compound & symmetry & functional & volume [Å³/atom] & measured \\
\hline
Sn3Ge3SeS2Te3 & Cm & GGA-PBEsol & 26 & - \\
CuAgBr$_2$ & P$\bar{4}$m2 & GGA-PBEsol & 25 & - \\
LaNiBN & P4/nmm & GGA-PBEsol & 13 & volume 13.29 Å³/atom (diffraction) \\
ordered SnS$_{1.4}$Se$_{0.6}$ & Cm & PBE+D3(BJ) & 23 & - \\